At the hybrid DFT (HSE06) level, Tl2Sr3O6 (space group Pbam, No. 55) shows a calculated bandgap of 1.83 eV.

According to G0W0 with spin-orbit coupling, MgSn2O5 (space group Cmcm, No. 63) has a calculated bandgap of 4.40 eV.

According to hybrid DFT (HSE06), Hg2Ta2O7 pyrochlore has a calculated bandgap of 2.10 eV. Experiment gives it a band gap of 1.8 eV.

According to hybrid DFT (HSE06), Bi10Te3 (space group R-3m, No. 166) has a calculated bandgap of 0.00 eV.

According to r2SCAN+rVV10, quartz-type BPO4 (space group P3121) has a calculated bandgap of 8.08 eV.

According to HSE06+D3, Y12In11SbS36 (space group Pm, No. 6) has a calculated bandgap of 2.07 eV.

At the hybrid DFT (HSE06) level, CaAg24Mg7F48 (space group P-1, No. 2) shows a calculated bandgap of 1.57 eV.

According to G0W0 with spin-orbit coupling, BaRh2Ge4S6 (space group Pbca, No. 61) has a calculated bandgap of 2.11 eV.

At the GW (G0W0@r2SCAN) level, PbHfS3 (space group Pnma, No. 62) (start: r²SCAN) shows a calculated bandgap of 2.06 eV.

According to hybrid DFT (HSE06), Mg3Al2Ge3O12 garnet has a calculated bandgap of 5.53 eV.

At the DFT (r2SCAN) level, Ca2Pt2Si (space group Fdd2, No. 43) shows a calculated bandgap of 0.00 eV.

At the DFT (r2SCAN) level, LiNdGeO4 (space group Pbcn) (remark: 4f levels left out) shows a calculated bandgap of 5.02 eV.

At the hybrid DFT (HSE06) level, Sr2YbTaO6 (space group P21/c) shows a calculated bandgap of 5.15 eV.

According to hybrid DFT (HSE06), SbSiTe3 (space group R-3, No. 148) has a calculated bandgap of 1.05 eV. In experiments on it, the band gap is 0.6 eV (powder, optical absorption edge).

At the DFT (PBEsol) level, Ca16Zr15WO48 (space group P-1, No. 2) shows a calculated bandgap of 0.00 eV.

According to r2SCANh, Ti7NbO16 (space group Immm, No. 71) has a calculated bandgap of 0.00 eV.